HfSnSe2S2, sheet, -1.6% uniaxial strain in its plane, at right angles to a shortest lattice vector | PBE | strain-induced change in total energy: 1.777 meV per atom | uniaxial stress (tension positive): -0.851 N/m
tin(IV) oxide (SnO2) [P3221] | PBE | C33: 43.49 GPa | C44: 7.77 GPa | Poisson's ratio (Hill): 0.325 | longitudinal wave velocity of the polycrystalline aggregate: 2.356 km/s | transverse elastic wave velocity in the polycrystal: 1.200 km/s | Debye temperature Θ_D from the average sound velocity: 152.0 K [expt.: SnO2 (P42/mnm): Poisson's ratio 0.29 (298 K); SnO2 (rutile, P42/mnm): longitudinal speed of sound 7.062 km/s (298 K, Hill average from single-crystal constants, ultrasonic pulse), transverse speed of sound 3.75 km/s (polycrystal), Debye temperature 563 K]
Al4C2Ge [R3m] | r²SCAN | DOS(E_F): 0.235 states/eV per atom
Y2PCl3 [P4/mmm] | PBE | DOS near E_F (about ±0.2 eV): 0.248 states/eV per atom
Mg6SSe5 [R3] | r²SCAN | hole effective mass (harmonic mean over directions): 0.689 mₑ | arithmetic mean of the Voigt and Reuss shear moduli: 17.88 GPa | VRH-averaged elastic modulus E: 48.03 GPa | C11: 77.02 GPa | C12: 42.28 GPa
K2GeAs2 [Ibam], +3% biaxial strain in the (001) plane | PBEsol | calculated minimum vertical band gap: 0.903 eV
ordered In0.25Ga0.75Se0.75S0.25 [P3m1] | LDA | hole effective mass (harmonic mean over directions): 0.198 mₑ
2H-carborundum [P63mc], +1% uniaxial strain along [0001] | PBE | mean atomic volume: 10.6 Å³ per atom [expt.: unstrained SiC (P63mc): volume 10.34 Å³/atom (diffraction)]
Si3P4 [P63/m] | LDA (remark: doubtful: it includes the strain energy of another functional's geometry) | enthalpy of formation: 0.09 eV atom⁻¹
TiZr6GeO16 [C2], -2.4% biaxial strain in the (001) plane | SevenNet-l3i5+D3(BJ) (machine-learned potential) | mean atomic volume: 11.1 Å³ per atom
GaSbP6 [R3m], -1% biaxial strain in the (0001) plane | PET-OMAD-S (machine-learned potential) | strain-induced change in total energy: 1.474 meV per atom | half-trace of the in-plane stress tensor (compression negative): -1.272 GPa
MnLiP2 [P21/c] | PBE | total magnetic moment per atom: 0.00 μB/atom
IrCs2Cl3I3 [R3m] | PW91 | total magnetic moment per atom: 0.11 μB/atom
germanium (Ge) | PBE | DOS near E_F (about ±0.2 eV): 0.026 states/eV per atom | arithmetic mean of the Voigt and Reuss shear moduli: 42.46 GPa | VRH-averaged elastic modulus E: 102.7 GPa | C11: 100.5 GPa | C12: 38.32 GPa | C44: 52.32 GPa [expt.: shear modulus 55 GPa (polycrystal, 298 K), Young's modulus 131.6 GPa (isotropic aggregate from single-crystal data), C11 128.35 GPa (single crystal, 298 K), C12 47.9 GPa (diamond, single crystal), C44 67 GPa (cubic, single crystal, 298 K, adiabatic)]
NiMgH2 [P4/mmm], +3% biaxial strain in the (001) plane, other dimensions held | r2SCAN+rVV10 | DOS near E_F (about ±0.2 eV): 0.176 states/eV per atom | Fermi velocity averaged over the Fermi surface: 7.882 10⁵ m/s
TiCrN2 [P4/mmm], on the lattice of CrZrN2 | PET-OMat-S (machine-learned potential) | bulk modulus K: 130 GPa